{"compound": "BaHfAs2O8", "space_group": "P-3", "method": "HSE06", "formation enthalpy [eV atom⁻¹]": -2.30}
{"compound": "CSSc2", "space_group": "R3m, rhombohedral", "system": "+2% biaxial strain in (0001), no Poisson relaxation", "method": "SevenNet-0 (machine-learned potential)", "energy relative to the unstrained structure [meV per atom]": 9.573, "mean in-plane stress (negative in compression) [GPa]": 4.836}
{"compound": "MgPbSe2", "space_group": "Pmn2_1, orthorhombic", "method": "B3PW91", "calculated VBM–CBM gap [eV]": 2.08}
{"compound": "Cu4Zn2Sn2Se7S", "space_group": "P1", "method": "GGA-PBEsol", "wavenumber of the lowest-lying optical phonon at the Brillouin zone centre (negative if imaginary) [cm-1]": 39.86}
{"compound": "CaGe2O7Zr", "space_group": "C2, monoclinic", "method": "r²SCAN+D3(BJ)-ATM", "mean high-frequency relative permittivity": 3.417, "n_avg (long-wavelength limit, mean over directions)": 1.849}
{"compound": "CdSnTe2", "space_group": "P3m1, trigonal", "system": "+3% biaxial strain in (0001), no Poisson relaxation", "method": "r²SCAN+rVV10", "wavenumber of the lowest-lying optical phonon at the Brillouin zone centre (negative if imaginary) [cm-1]": 15.65}
{"compound": "Ag5Ti3", "space_group": "Amm2, orthorhombic", "method": "HSE06", "density of states within about 0.4 eV of the Fermi energy [states/eV per atom]": 0.475, "spin polarisation near the Fermi level [%]": 1.15, "Hill-averaged shear modulus G_H [GPa]": 33.84, "Young's modulus (Voigt–Reuss–Hill average) [GPa]": 90.06, "highest Γ-point phonon frequency of the simulation cell [cm-1]": 215.1, "maximum site-projected spin moment [Bohr magnetons]": 1.339}
{"compound": "chalcopyrite CuInS2", "space_group": "I-42d", "system": "+2% biaxial strain in the (001) plane", "method": "N12-SX", "calculated minimum direct band gap [eV]": 1.281, "energy relative to the unstrained structure [meV per atom]": 3.662, "mean in-plane stress (negative in compression) [GPa]": 1.496, "expt.": "unstrained CuInS2 (chalcopyrite, I-42d): band gap = 1.5 eV"}
{"compound": "ordered In0.25Al0.75Sb0.25As0.75", "space_group": "P3m1, trigonal", "system": "biaxial ε_∥ = -3%, (10-10) plane", "method": "HSE06", "atomic volume [Å³ per atom]": 24.8}
{"compound": "BiI3Mg3", "space_group": "Pm, monoclinic", "method": "PET-OMat-S (machine-learned potential)", "formation enthalpy [eV atom⁻¹]": -0.75}
{"compound": "AlAsPY", "space_group": "P3m1, trigonal", "method": "r²SCAN", "atomic volume [Å³ per atom]": 26.9}
{"compound": "Ga2AlBN4", "space_group": "P-42m", "method": "r²SCAN", "calculated minimum direct band gap [eV]": 3.383}
{"compound": "ordered Cd2Sn0.5Ge0.5O4", "space_group": "C2/m, monoclinic", "system": "biaxial ε_∥ = +0.5%, (010) plane", "method": "HSE06", "atomic volume [Å³ per atom]": 13.4}
{"compound": "tetragonal BaO3Ti", "space_group": "P4mm, tetragonal", "method": "HSE06", "calculated VBM–CBM gap [eV]": 3.37, "expt.": "band gap = 3.3 eV (tetragonal)"}
{"compound": "AsIrTe", "space_group": "P2_13, cubic", "method": "r²SCAN", "Hill-averaged shear modulus G_H [GPa]": 102.4, "Young's modulus (Voigt–Reuss–Hill average) [GPa]": 251.0, "c11 [GPa]": 327.2, "c12 [GPa]": 65.53, "c44 [GPa]": 86.81}
{"compound": "Br6RbV", "space_group": "C2/m, monoclinic", "system": "in the unit cell of RbVCl6", "method": "GGA-PBEsol", "wavenumber of the lowest-lying optical phonon at the Brillouin zone centre (negative if imaginary) [cm-1]": 33.91}
{"compound": "ordered Mg0.5Cd0.25Hg0.25Se", "space_group": "Pm, monoclinic", "method": "MN15-L", "hole effective mass (harmonic mean over directions) [mₑ]": 0.571}
{"compound": "zinc-blende CdSe", "space_group": "F-43m", "method": "HSE06", "atomic volume [Å³ per atom]": 29.0, "expt.": "CdSe (P63mc): volume = 28.05 Å³/atom (diffraction)"}
{"compound": "Al6As5Sb", "space_group": "P3m1, trigonal", "system": "biaxial ε_∥ = -1.5%, (0001) plane", "method": "PBE0-1/3", "calculated VBM–CBM gap [eV]": 2.03}
{"compound": "Br3PSr3", "space_group": "Pm-3m, cubic", "method": "r²SCAN+D3(BJ)-ATM", "CBM effective mass [mₑ]": 0.41}
{"compound": "CuNbO3", "space_group": "C2/m, monoclinic", "system": "biaxial ε_∥ = -1.5%, (100) plane", "method": "r²SCAN", "remark": "without LO-TO splitting", "highest Γ-point phonon frequency [cm-1]": 882}
{"compound": "OTa", "space_group": "R-3m, rhombohedral", "method": "HSE06", "wavenumber of the lowest-lying optical phonon at the Brillouin zone centre (negative if imaginary) [cm-1]": 195.5}
{"compound": "Ta2ZnC", "space_group": "R3m", "method": "AM05", "remark": "doubtful: it includes the strain energy of another functional's geometry", "formation enthalpy [eV atom⁻¹]": -0.40}
{"compound": "As3Ba4BiInTl3", "space_group": "Cm, monoclinic", "method": "r²SCAN", "B_0 [GPa]": 32}